When trigonal Li2TiN2 (No. 164) (uniaxial [1-100] strain of +2.4%) is calculated with PET-MAD-S 1.6+D3(BJ) (machine-learned potential), the V/N is 8.7 Å³/atom.
We ran rVV10 on rhombohedral Sn2GeSe6 (No. 148) (remark: without LO-TO splitting) and found that its highest optical phonon frequency at Γ is 230 cm⁻¹.
When rhombohedral NaMnCl3 (No. 148) ((11-20)-plane biaxial strain: +1.5%) is calculated with r2SCAN meta-GGA, the V/N is 23.6 Å³/atom. In the lab, unstrained NaMnCl3 (R-3) shows a volume of 23.36 Å³/atom (diffraction).
We ran B1WC on cubic BeO2 (No. 205) and found that its theoretical lowest direct band-gap energy E_dir is 6.339 eV.
When trigonal Cd3Zn3S5Te (No. 156) is calculated with r2SCAN meta-GGA (remark: without LO-TO splitting), the highest optical phonon frequency at Γ is 332 cm⁻¹.
We ran BEEF-vdW on tetragonal Pt2AuZn3 (No. 123) (external pressure of 3 GPa) and found that its mean density of states in a window of roughly ±0.2 eV centred on EF is 0.269 states/eV per atom.
We ran GGA-PBEsol on tetragonal YZnIn2 (No. 123) and found that its direction-averaged resistivity scaling figure of merit (ρ0λ) is 16.01 10⁻¹⁶ Ω m², its basal-plane ρλ is 15.91 10⁻¹⁶ Ω m², its product of resistivity and electron mean free path along the c direction is 16.22 10⁻¹⁶ Ω m², its Poisson's ratio νH in the Hill approximation is 0.230, its longitudinal wave velocity of the polycrystalline aggregate is 4.201 km/s and its polycrystalline shear wave velocity is 2.486 km/s.
We ran HSE06 hybrid DFT on tetragonal PdNiCuSn (No. 119) and found that its mean density of states in a window of roughly ±0.2 eV centred on EF is 0.289 states/eV per atom and its mean carrier speed at the Fermi energy is 8.986 10⁵ m/s.
When rhombohedral Y2CuTe (No. 160) is calculated with r2SCAN meta-GGA, the mean density of states in a window of roughly ±0.2 eV centred on EF is 0.743 states/eV per atom, the mean carrier speed at the Fermi energy is 2.940 10⁵ m/s, the ħω_p (directional average) is 3.000 eV, the ωp (basal plane) is 2.825 eV, the unscreened plasma frequency along c is 3.322 eV and the direction-averaged resistivity scaling figure of merit (ρ0λ) is 19.49 10⁻¹⁶ Ω m².
We ran PET-MAD-S 1.6 (machine-learned potential) on rhombohedral In2Al5Sb7 (No. 160) and found that its V/N is 31.0 Å³/atom.
We ran r2SCAN+D3(BJ)-ATM on orthorhombic ordered HgSe0.75S0.25 (No. 38) and found that its formation energy is -0.20 eV atom⁻¹.
We ran HSE06 hybrid DFT on zincblende GaN (No. 216) and found that its theoretical lowest direct band-gap energy E_dir is 3.000 eV. Measurements on GaN (F-43m) find a band gap of 3.28 eV (zincblende, 0 K).